Simulation summary

When Hf1 O4 Sn1(110) surface in I4₁md, tetragonal (4.8 Å thick) is calculated with HSE06@PBE, the calculated smallest direct gap is 4.052 eV.

When the (11-20) surface of CoCu in P-6m2 (8.6 Å film) is calculated with PW91 (remark: doubtful: it includes the strain energy of another functional's geometry), the surface energy σ is 1.89 J/m².

When CaMg2 in P63/mmc is calculated with MEAM (force field), the mean atomic volume is 27.2 Å3/atom. As measured, it has a volume of 28.62 Å³/atom (diffraction).

When the (101̄1) surface of brizziite (NaSbO₃) (18.0 Å thick) is calculated with PBE+D3(BJ), the ionization potential (IP) is 6.30 eV.

When Ca3 La5 Sr6 in Pm, monoclinic is calculated with DFT (PBEsol), the mean Ca–neighbor distance (12 nearest neighbors) is 3.854 Å and the mean La–neighbor distance (12 nearest neighbors) is 3.872 Å.

When the (11-20) surface of InGa2AlSb4 in R3m (6.6 Å film) is calculated with r2SCAN+rVV10, the calculated band gap E_g is 0.29 eV.

We ran DFT (r2SCAN) on the (111) surface of diamond cubic Si in Fd-3m (6.3 Å film, hydrogen-capped) and found that its calculated smallest direct gap is 2.356 eV. Experiment gives bulk Si (Fd-3m) a smallest direct gap of 3.4 eV (300 K).

We ran DFT (PBE) on Nb1 Pt2(010) surface in Immm, orthorhombic (6.0 Å thick) and found that its mean NN distance is 2.770 Å, its slab thickness between the outermost nuclei is 3.898 Å and its smallest interatomic separation is 2.727 Å.

When Ag3 Br4 Cu1 in P4̄3m, cubic is calculated with PET-MAD-S 1.6 (machine-learned potential), the compression modulus is 35 GPa.

We ran MACE-MPA-0+D3(BJ) (machine-learned potential) on a neutral N vacancy (next to 3 Ge and 1 Sn) in Ge4SnSiN8 in R3m (28-atom cell, from the pure elements) and found that its E_form is 1.89 eV.

When In_Sn in Se4 Sn1 Ta1 in P2/m, monoclinic (1 in every 4 substituted) is calculated with PBE+D3(BJ), the energy of substitution is 0.01 eV.

When ordered Sn₀.₅Ge₀.₅O in P4mm, tetragonal is calculated with r2SCAN+rVV10, the mean atomic volume is 15.3 Å3/atom.

When neutral v_Ga (site 3 of 4) in ordered GaTe₀.₂₅Se₀.₇₅ in P3m1, trigonal (32-site supercell, all Δμ = 0 relative to the elemental phases) is calculated with MACE-MPA-0+D3(BJ) (machine-learned potential), the E_form is 2.24 eV.

When neutral Pt_Al (6-fold site) in Al3 Pt2 in P3̄m1, trigonal (45-atom supercell at -0.8% (0001) epitaxial strain) is calculated with DFT (r2SCAN), the electronic density of states near the Fermi level (within about 0.4 eV) is 0.215 states/eV per atom.

When Sn_Al in Al1 As4 Ga1 In2 in Pmm2, orthorhombic (1 in every 4 substituted) is calculated with DFT (PBE), the lattice parameter along the a axis is 4.235 Å, the b is 4.255 Å, the cell length c is 12.03 Å, the mean distance between the dopant and its 4 nearest neighbours is 2.698 Å and the change in average atomic volume is 2.395 %.

We ran DFT (PBEsol) on K4 Ni1 Pt1 in R3̄m, rhombohedral (remark: doubtful) and found that its electronic density of states near the Fermi level (within about 0.2 eV) is 0.665 states/eV per atom.